Calculated properties

According to r2SCANh, the rubidium terbium selenide RbTbSe2 (R-3m, no. 166) has a formation energy of -2.08 eV/atom.
At the PBE+D3 level, LaCu2 intermetallic (P6/mmm, no. 191) shows a formation energy of -0.14 eV/atom.
At the DFT (PBEsol) level, TmFeO3 (Pnma) shows a formation energy of -2.53 eV/atom.
At the HSE06 hybrid DFT level, tantalum trichloride (C2/m, no. 12) shows a formation energy of -1.33 eV/atom. Experiment gives TaCl3 (phase not stated) a formation enthalpy of -130.5 kcal/mol, or -1.415 eV/atom (298 K).
At the DFT-LDA level, carlinite (thallium(I) sulfide) shows a formation energy of -0.30 eV/atom. Experiment gives Tl2S (R-3) a formation enthalpy of -97.1 kJ/mol (298 K).
According to r2SCAN meta-GGA, BaMn2P2 (I4/mmm) has a formation energy of -1.05 eV/atom.
According to DFT (PBE), CsGdHgSe3 (Cmcm) has a formation energy of -1.26 eV/atom.
At the MACE-MPA-0 (a learned potential that was trained on PBE), at its own relaxed structure and not DFT's level, LuAu2 (I4/mmm) shows a formation energy of -0.89 eV/atom.
According to PBE+D3, neodymium ditelluride (P4/nmm, no. 129) has a formation energy of -1.31 eV/atom.
According to BEEF-vdW, the cesium erbium zinc selenide CsErZnSe3 (Cmcm, no. 63) has a formation energy of -1.44 eV/atom.
According to revTPSS, anti-CdI2-type tantalum hemicarbide has a formation energy of -0.68 eV/atom. When Ta2C (P-3m1) is measured, the formation enthalpy is -203 kJ/mol (298 K).
According to DFT (PBEsol), the cesium indium chloride CsInCl3 (I4/m, no. 87) has a formation energy of -1.52 eV/atom.
At the optB86b-vdW level, Bi2Ge3O9 (P6_3/m, no. 176) shows a formation energy of -1.62 eV/atom.
At the PBE+D3 level, NbI5 (P-1) shows a formation energy of -0.40 eV/atom. Measurements on NbI5 (phase not stated) find a formation enthalpy of -268.6 kJ/mol (298 K).
According to vdW-DF2, full-Heusler Fe2MnSi has a formation energy of -0.15 eV/atom.
At the r2SCAN+D4 level, CeCo3B2 (P6/mmm) shows a formation energy of -0.41 eV/atom.
According to BLYP, fluorite cadmium fluoride has a formation energy of -2.24 eV/atom. When CdF2 (Fm-3m) is measured, the formation enthalpy is -690 kJ/mol (298 K).
According to r2SCAN+rVV10, PrNi5 intermetallic (P6/mmm, no. 191) has a formation energy of -0.22 eV/atom. Measurements on it find a formation enthalpy of -160.6 kJ/mol (CaCu5 type).
At the r2SCAN+D3 level, 6H-B phase of Ba3NiSb2O9 shows a formation energy of -2.31 eV/atom.
According to HSE06 hybrid DFT, MgCr2O4 (Fd-3m) has a formation energy of -2.55 eV/atom. In the lab, it shows a formation enthalpy of -426.3 kcal/mol (298 K).
According to SCAN, LaAu intermetallic (Pnma, no. 62) has a formation energy of -1.06 eV/atom.
At the PBE0 level, matlockite-type lead fluorobromide shows a formation energy of -1.74 eV/atom.
At the PET-OMat (a learned potential that was trained on PBE), at its own relaxed structure and not DFT's level, L12 FePd3 (Pm-3m) shows a formation energy of -0.11 eV/atom. Measurements on it find a formation enthalpy of -63.99 kJ/mol (high-temperature direct synthesis calorimetry).
According to rev-vdW-DF2, TlCuSe2 (I-42d) has a formation energy of -0.19 eV/atom. Experiment gives it a formation enthalpy of -97.91 kJ/mol (298 K, EMF).
At the BEEF-vdW level, B2 TiOs (Pm-3m) shows a formation energy of -0.71 eV/atom.
According to revPBE+D3, Ba2YGaTe5 (Cmc21) has a formation energy of -1.31 eV/atom.
According to revTPSS, auricupride (Cu3Au) has a formation energy of -0.03 eV/atom. As measured, it has a formation enthalpy of -29 kJ/mol (320 K).
At the revPBE+D3 level, iron orthogermanate (Fd-3m, no. 227) (remark: D3 may have made this false) shows a formation energy of -1.19 eV/atom.
At the r2SCAN0 level, lawrencite (ferrous chloride) shows a formation energy of -1.55 eV/atom. Measurements on it find a formation enthalpy of -342 kJ/mol (298 K).
According to r2SCAN meta-GGA, vacancy-ordered double perovskite cesium tellurium bromide (Fm-3m, no. 225) has a formation energy of -1.25 eV/atom.
According to DFT-LDA, C11b tungsten disilicide has a formation energy of -0.44 eV/atom. As measured, it has a formation enthalpy of -22 kcal/mol (C11 tetragonal).
At the PBE+D3 level, the strontium bismuth oxide SrBi2O6 (P-31m, no. 162) shows a formation energy of -1.43 eV/atom.